Computed values

## MoWN2 in P-6m2, 1 + 1 superlattice
PBEsol+DMFT results
calculated E_gap: 0.00 eV

## Ba2CPNI2 in Cm
DFT (r2SCAN) results
average volume per atom: 34.6 A^3/atom

## AgGa2S3Br in Cm
DFT (r2SCAN) results
remark: doubtful
hole conductivity effective mass (directional harmonic mean): 1.157 m0

## AgAuIn4 in P-3m1, 2 + 2 superlattice
r2SCAN+SOC results
electronic density of states near the Fermi level (within about 0.4 eV): 0.341 states/eV per atom

## CoIrAl2 in P4/mmm, 4 + 4 superlattice
DFT (PBEsol) results
electronic density of states near the Fermi level (within about 0.4 eV): 0.357 states/eV per atom
spin polarization near the Fermi level: 8.29 %
largest local spin magnetic moment μ_spin: 0.280 μB

## VMo2 in P-3m1
HISS+SOC results
calculated E_gap: 0.00 eV

## Mo3Ir in Pm-3n
DFT-LDA results
calculated E_gap: 0.00 eV
expt.: band gap 0 eV (a metal, no gap)

## ZnSnSb2 in I-42d
r2SCAN+D3(BJ) results
calculated E_gap: 0.17 eV
expt.: band gap 0.4 eV (chalcopyrite, 298 K)

## Nb3Zn in Pm-3n
hybrid DFT (HSE06) results
remark: doubtful: it includes the strain energy of another functional's geometry
formation energy per atom: 0.00 eV atom⁻¹

## CsScO2 in R-3m
OFR2 results
formation energy per atom: -2.68 eV atom⁻¹

## perovskite strontium germanate
hybrid DFT (HSE06) results
calculated E_gap: 2.08 eV
expt.: band gap 2.7 eV (cubic perovskite)

## ferroelectric lithium tantalate
DFT (r2SCAN) results
conduction-band effective mass: 1.09 m0

## ScSF in P4/nmm
DFT (r2SCAN) results
formation energy per atom: -3.03 eV atom⁻¹

## Ni2AsSe2, freestanding sheet, two layers, turned 180°, Se over Se
DFT (r2SCAN) results
work function Φ: 5.36 eV

## TlInSn2Bi2 in Pm, 2 + 2 superlattice
DFT-LDA results
average volume per atom: 28.1 A^3/atom

## Cu5Au5Sn2 in P21, 2 + 2 superlattice
SevenNet-0 (machine-learned potential) results
average volume per atom: 16.4 A^3/atom